r2SCAN predicts that LaGeAsO6 in P312 has a V/N of 12.3 Å^3/atom.
r²SCAN+rVV10 gives barium indium oxide (Ba₄In₂O₇) in Cmcm, no. 63 a V/N of 18.7 Å^3/atom.
r²SCAN+rVV10 predicts that ZnPrCsSeS₂ in Cmcm, no. 63 has a V/N of 30.3 Å^3/atom.
r²SCANh predicts that zinc zirconium titanium nitride (Zn₃Zr₂TiN₆) in P31m, no. 157 has a V/N of 11.7 Å^3/atom.
r2SCAN gives Ag2Ge2Sb2Se5S in Pc a V/N of 25.4 Å^3/atom.
r2SCAN gives PbP in Pmma a V/N of 28.5 Å^3/atom.
PBEsol gives KCaAg₈Au₂ intermetallic in Pmmm, no. 47 a V/N of 20.5 Å^3/atom.
r²SCAN+U gives copper nickel oxide (CuNi₃O₄) in I4/mmm, no. 139 a V/N of 9.2 Å^3/atom.
r²SCAN+rVV10 predicts that Na₃NbO₄ (sodium orthoniobate) in P2/c, no. 13 has a V/N of 11.9 Å^3/atom. In the lab, Na3NbO4 (C2/m) shows a volume of 12.25 Å³/atom (300 K, diffraction).
r2SCAN gives silver copper tantalum telluride (Ag₃Cu₃Ta₂Te₈) in R3m, no. 160 a V/N of 29.6 Å^3/atom.
r2SCAN gives rubidium cadmium germanide (Rb₂CdGe) in Cmcm, no. 63 a V/N of 37.4 Å^3/atom.
r2SCAN predicts that Rb3NaBaW3O12 in Ia-3 has a V/N of 19.0 Å^3/atom.